Relaxed structures from a DFT study of Ir on Ga's site in GaAs (F-43m)

They can include metastable forms, forms that only their symmetry keeps from distorting, and reference structures, such as a clean host or a free molecule. Many lattices were held, and may come from another functional.

A supercell with the defect (32 As, 31 Ga and 1 Ir atoms, charge +1, net moment 1 μB), relaxed in r2SCAN:
64
Lattice="0 11.3437 0 -11.3437 0 0 0 0 11.3437" pbc="T T T"
Ga -5.672 0.001 0
Ir 0 0 0
Ga -2.837 2.837 0.023
Ga -5.672 5.672 0
Ga 0 5.672 0
Ga -8.507 8.507 0.023
As -9.967 1.377 1.377
As -4.259 1.418 1.418
As -7.095 4.25 1.422
As -1.418 4.26 1.418
As -9.926 7.085 1.418
As -4.249 7.095 1.422
As -7.084 9.926 1.418
As -1.377 9.968 1.377
Ga -2.837 0.024 2.837
Ga -5.672 2.84 2.839
Ga -0.023 2.837 2.837
Ga -8.505 5.672 2.839
Ga -2.839 5.673 2.839
Ga -11.321 8.507 2.837
Ga -5.671 8.505 2.839
Ga -8.507 11.321 2.837
As -7.094 1.422 4.249
As -9.922 4.25 4.249
As -1.422 7.095 4.249
As -4.249 9.923 4.249
As -1.418 1.418 4.259
As -4.255 4.256 4.255
As -7.089 7.089 4.255
As -9.926 9.926 4.259
Ga -5.672 0 5.672
Ga 0 0.001 5.672
Ga -8.505 2.84 5.671
Ga -2.839 2.84 5.672
Ga -5.672 5.672 5.672
Ga 0 5.672 5.672
Ga -8.505 8.505 5.672
Ga -2.839 8.505 5.671
As -9.926 1.418 7.085
As -4.249 1.422 7.094
As -1.422 4.25 7.095
As -7.089 4.256 7.089
As -9.922 7.095 7.095
As -4.255 7.089 7.089
As -7.095 9.923 7.095
As -1.418 9.926 7.084
Ga -8.507 0.024 8.507
Ga -11.321 2.837 8.507
Ga -5.671 2.84 8.505
Ga -8.505 5.673 8.505
Ga -2.839 5.672 8.505
Ga -5.673 8.505 8.505
Ga -0.023 8.507 8.507
Ga -2.837 11.321 8.507
As -7.085 1.418 9.926
As -4.249 4.25 9.922
As -9.926 4.26 9.926
As -7.095 7.095 9.922
As -1.418 7.085 9.926
As -4.259 9.926 9.926
As -1.377 1.377 9.967
As -9.967 9.968 9.967
Ga -8.507 2.837 11.321
Ga -2.837 8.507 11.321

A supercell with the defect (108 As, 107 Ga and 1 Ir atoms, charge +1, net moment 1 μB), relaxed in r2SCAN:
216
Lattice="0 17.0155 0 -17.0155 0 0 0 0 17.0155" pbc="T T T"
Ga -5.678 -0.002 0.002
Ga -2.821 2.82 0.029
Ga -5.661 5.662 0.007
Ga -8.508 8.507 0.003
Ga -2.835 8.508 0
Ga -5.677 11.339 0
Ga -0.002 11.337 0.002
Ga -11.353 11.355 0.007
Ga -14.196 14.195 0.029
Ga -8.507 14.181 0
Ga -2.855 14.161 0.001
Ir -0.025 16.99 0.025
As -15.631 1.385 1.325
As -9.923 1.419 1.416
As -4.256 1.409 1.422
As -12.76 4.256 1.417
As -7.088 4.251 1.417
As -1.415 4.264 1.415
As -15.596 7.093 1.416
As -9.927 7.088 1.416
As -4.253 7.09 1.417
As -12.764 9.928 1.417
As -7.093 9.923 1.42
As -1.42 9.924 1.42
As -15.607 12.76 1.422
As -9.925 12.763 1.417
As -4.264 12.752 1.43
As -12.752 15.6 1.415
As -7.092 15.595 1.42
As -1.41 15.605 1.41
Ga -8.507 0.001 2.835
Ga -11.343 2.835 2.829
Ga -5.675 2.838 2.841
Ga -0.029 2.82 2.821
Ga -14.18 5.673 2.829
Ga -8.509 5.671 2.835
Ga -2.842 5.677 2.842
Ga -11.345 8.507 2.835
Ga -5.676 8.505 2.838
Ga 0 8.508 2.835
Ga -14.178 11.341 2.841
Ga -8.511 11.34 2.838
Ga -2.841 11.335 2.841
Ga -11.338 14.174 2.842
Ga -5.681 14.175 2.841
Ga -14.196 16.987 2.821
Ga -2.855 -0.001 2.855
Ga -0.001 14.161 2.855
As -12.78 1.42 4.233
As -15.596 4.235 4.233
As -7.09 1.415 4.254
As -1.422 1.409 4.256
As -9.928 4.251 4.252
As -4.254 4.253 4.254
As -12.764 7.088 4.252
As -7.093 7.086 4.255
As -1.417 7.09 4.253
As -15.6 9.926 4.254
As -9.929 9.923 4.255
As -4.258 9.919 4.258
As -12.763 12.762 4.254
As -7.096 12.757 4.258
As -1.43 12.752 4.264
As -15.607 15.593 4.256
As -9.925 15.598 4.253
As -4.264 15.585 4.264
Ga -5.677 0 5.677
Ga -0.002 -0.002 5.678
Ga -14.183 2.832 5.669
Ga -8.508 2.835 5.669
Ga -2.841 2.838 5.675
Ga -11.344 5.672 5.669
Ga -5.674 5.671 5.674
Ga -0.007 5.662 5.661
Ga -14.181 8.508 5.669
Ga -8.509 8.506 5.673
Ga -2.838 8.505 5.676
Ga -11.345 11.341 5.674
Ga -5.675 11.34 5.675
Ga 0 11.339 5.677
Ga -14.178 14.175 5.675
Ga -8.511 14.177 5.676
Ga -2.841 14.175 5.681
Ga -11.353 17.009 5.661
As -15.598 1.417 7.089
As -9.931 1.417 7.082
As -4.254 1.415 7.09
As -12.763 4.253 7.083
As -7.09 4.251 7.09
As -1.417 4.251 7.088
As -15.599 7.085 7.082
As -9.927 7.088 7.089
As -4.255 7.086 7.093
As -12.765 9.925 7.09
As -7.093 9.923 7.093
As -1.42 9.923 7.093
As -15.6 12.761 7.09
As -9.929 12.761 7.093
As -4.258 12.757 7.096
As -12.764 15.598 7.088
As -7.093 15.596 7.093
As -1.42 15.595 7.092
Ga -14.178 0.003 8.506
Ga -2.835 0.001 8.507
Ga -17.013 2.838 8.506
Ga -11.341 2.838 8.502
Ga -5.669 2.835 8.508
Ga -14.178 5.675 8.502
Ga -8.507 5.672 8.507
Ga -2.835 5.671 8.509
Ga -11.343 8.509 8.507
Ga -5.673 8.506 8.509
Ga -0.003 8.507 8.508
Ga -14.181 11.346 8.508
Ga -8.509 11.343 8.509
Ga -2.838 11.34 8.511
Ga -11.345 14.181 8.509
Ga -5.676 14.177 8.511
Ga 0 14.181 8.507
Ga -8.508 17.013 8.508
As -12.757 1.42 9.919
As -7.082 1.417 9.931
As -1.416 1.419 9.923
As -15.595 4.258 9.92
As -9.923 4.254 9.923
As -4.252 4.251 9.928
As -12.762 7.093 9.923
As -7.089 7.088 9.927
As -1.416 7.088 9.927
As -15.599 9.934 9.931
As -9.927 9.926 9.927
As -4.255 9.923 9.929
As -12.764 12.764 9.928
As -7.093 12.761 9.929
As -1.417 12.763 9.925
As -15.596 15.599 9.923
As -9.927 15.599 9.927
As -4.253 15.598 9.925
Ga -17.009 0.006 11.336
Ga -11.341 0.008 11.341
Ga -14.168 2.848 11.329
Ga -8.502 2.838 11.341
Ga -2.829 2.835 11.343
Ga -17.008 5.674 11.341
Ga -11.338 5.677 11.338
Ga -5.669 5.672 11.344
Ga -14.178 8.514 11.341
Ga -8.507 8.509 11.343
Ga -2.835 8.507 11.345
Ga -11.344 11.347 11.344
Ga -5.674 11.341 11.345
Ga -14.18 14.187 11.343
Ga -8.509 14.181 11.345
Ga -2.841 14.174 11.338
Ga -0.007 11.355 11.353
Ga -5.661 17.009 11.353
As -15.587 1.428 12.745
As -9.92 1.42 12.757
As -4.233 1.42 12.78
As -12.756 4.26 12.756
As -7.083 4.253 12.763
As -1.417 4.256 12.76
As -15.595 7.096 12.757
As -9.923 7.093 12.762
As -4.252 7.088 12.764
As -12.763 9.932 12.763
As -7.09 9.925 12.765
As -1.417 9.928 12.764
As -15.596 12.783 12.78
As -9.928 12.764 12.764
As -4.254 12.762 12.763
As -12.76 15.599 12.76
As -7.088 15.598 12.764
As -1.415 15.6 12.752
Ga -14.164 0.03 14.164
Ga -8.506 0.003 14.178
Ga -11.329 2.848 14.168
Ga -5.669 2.832 14.183
Ga -16.985 2.851 14.164
Ga -14.168 5.686 14.168
Ga -8.502 5.675 14.178
Ga -2.829 5.673 14.18
Ga -17.013 8.509 14.178
Ga -11.341 8.514 14.178
Ga -5.669 8.508 14.181
Ga -14.183 11.347 14.183
Ga -8.508 11.346 14.181
Ga -2.841 11.341 14.178
Ga -11.343 14.187 14.18
Ga -5.675 14.175 14.178
Ga -0.029 14.195 14.196
Ga -2.821 16.987 14.196
As -12.745 1.428 15.587
As -7.089 1.417 15.598
As -1.325 1.385 15.631
As -4.233 4.235 15.596
As -15.587 4.27 15.587
As -9.92 4.258 15.595
As -12.757 7.096 15.595
As -7.082 7.085 15.599
As -1.416 7.093 15.596
As -15.598 9.926 15.598
As -9.931 9.934 15.599
As -4.254 9.926 15.6
As -12.78 12.783 15.596
As -7.09 12.761 15.6
As -1.422 12.76 15.607
As -9.923 15.599 15.596
As -4.256 15.593 15.607
As -15.63 15.691 15.63
Ga -11.336 0.006 17.009
Ga -8.506 2.838 17.013
Ga -14.164 2.851 16.985
Ga -17.009 5.679 17.009
Ga -11.341 5.674 17.008
Ga -14.178 8.509 17.013

A supercell with the defect (32 As, 31 Ga and 1 Ir atoms, charge +1, net moment 1 μB), relaxed in HSE06 with r2SCAN's correction to the forces for the k-mesh:
64
Lattice="0 11.3332 0 -11.3332 0 0 0 0 11.3332" pbc="T T T"
Ga -5.666 -0.001 0.001
Ga -2.832 2.832 0.026
Ga -0.001 5.667 0.001
Ga -8.501 8.501 0.026
Ir -0.007 11.326 0.007
As -9.955 1.378 1.369
As -4.255 1.416 1.417
As -7.088 4.245 1.419
As -1.416 4.257 1.416
As -9.918 7.079 1.417
As -4.247 7.086 1.421
As -7.077 9.917 1.417
As -1.384 9.95 1.384
Ga -2.838 0.022 2.838
Ga -5.667 2.836 2.835
Ga -0.026 2.832 2.832
Ga -8.497 5.666 2.835
Ga -2.838 5.666 2.838
Ga -11.311 8.495 2.838
Ga -5.667 8.496 2.838
Ga -8.501 11.307 2.832
As -7.089 1.42 4.242
As -9.913 4.244 4.242
As -1.421 7.086 4.247
As -4.247 9.912 4.247
As -1.417 1.416 4.255
As -4.252 4.25 4.252
As -7.083 7.082 4.252
As -9.917 9.916 4.255
Ga -5.668 0.002 5.668
Ga -0.001 -0.001 5.666
Ga -8.496 2.838 5.663
Ga -2.835 2.836 5.667
Ga -11.331 5.665 5.668
Ga -5.667 5.667 5.667
Ga -8.497 8.498 5.667
Ga -2.838 8.496 5.667
As -9.915 1.418 7.074
As -4.242 1.42 7.089
As -1.419 4.245 7.088
As -7.082 4.252 7.082
As -9.913 7.091 7.089
As -4.252 7.082 7.083
As -7.088 9.914 7.088
As -1.417 9.917 7.077
Ga -8.496 0.028 8.496
Ga -11.305 2.837 8.496
Ga -5.663 2.838 8.496
Ga -8.496 5.67 8.496
Ga -2.835 5.666 8.497
Ga -5.668 8.498 8.497
Ga -0.026 8.501 8.501
Ga -2.832 11.307 8.501
As -7.074 1.418 9.915
As -4.242 4.244 9.913
As -9.915 4.259 9.915
As -7.089 7.091 9.913
As -1.417 7.079 9.918
As -4.255 9.916 9.917
As -1.369 1.378 9.955
As -9.955 9.965 9.955
Ga -8.496 2.837 11.305
Ga -5.668 5.665 11.331
Ga -2.838 8.496 11.311

A supercell with the defect (32 As, 31 Ga and 1 Ir atoms, charge +1, net moment 1 μB), relaxed in PBEsol with r2SCAN's correction to the forces for the k-mesh:
64
Lattice="0 11.3667 0 -11.3667 0 0 0 0 11.3667" pbc="T T T"
Ga -5.684 0 0
Ga -2.843 2.843 0.018
Ga -5.683 5.683 0.005
Ga 0 5.682 0
Ga -8.524 8.524 0.019
As -9.999 1.367 1.379
As -4.267 1.423 1.418
As -7.11 4.256 1.425
As -1.419 4.267 1.419
As -9.944 7.1 1.418
As -4.253 7.114 1.422
As -7.099 9.948 1.419
As -1.362 10.005 1.362
Ga -2.837 0.026 2.837
Ga -5.684 2.845 2.847
Ga -0.018 2.843 2.843
Ga -8.522 5.683 2.847
Ga -2.843 5.685 2.843
Ga -11.341 8.53 2.837
Ga -5.681 8.523 2.843
Ga -8.524 11.348 2.843
As -7.107 1.426 4.261
As -1.418 1.423 4.267
As -9.941 4.26 4.261
As -4.262 4.267 4.262
As -7.1 7.105 4.262
As -1.422 7.114 4.253
As -9.944 9.949 4.267
As -4.253 9.945 4.253
Ga 0 0 5.684
Ga -8.524 2.842 5.687
Ga -2.847 2.845 5.684
Ga -5.684 5.683 5.684
Ga -0.005 5.683 5.683
Ga -8.522 8.52 5.684
Ga -2.843 8.523 5.681
Ga -5.683 11.362 5.683
As -9.948 1.419 7.104
As -4.261 1.426 7.107
As -7.103 4.264 7.103
As -1.425 4.256 7.11
As -9.941 7.106 7.107
As -4.262 7.105 7.1
As -7.11 9.942 7.11
As -1.419 9.948 7.099
Ga -8.532 0.015 8.532
Ga -11.352 2.835 8.532
Ga -5.687 2.842 8.524
Ga -8.524 5.679 8.524
Ga -2.847 5.683 8.522
Ga -5.684 8.52 8.522
Ga -0.019 8.524 8.524
Ga -2.843 11.348 8.524
As -7.104 1.419 9.948
As -9.948 4.263 9.948
As -4.261 4.26 9.941
As -7.107 7.106 9.941
As -1.418 7.1 9.944
As -4.267 9.949 9.944
As -1.379 1.367 9.999
As -9.999 9.988 9.999
Ga -2.837 8.53 11.341
Ir -11.365 0.002 11.365
Ga -8.532 2.835 11.352
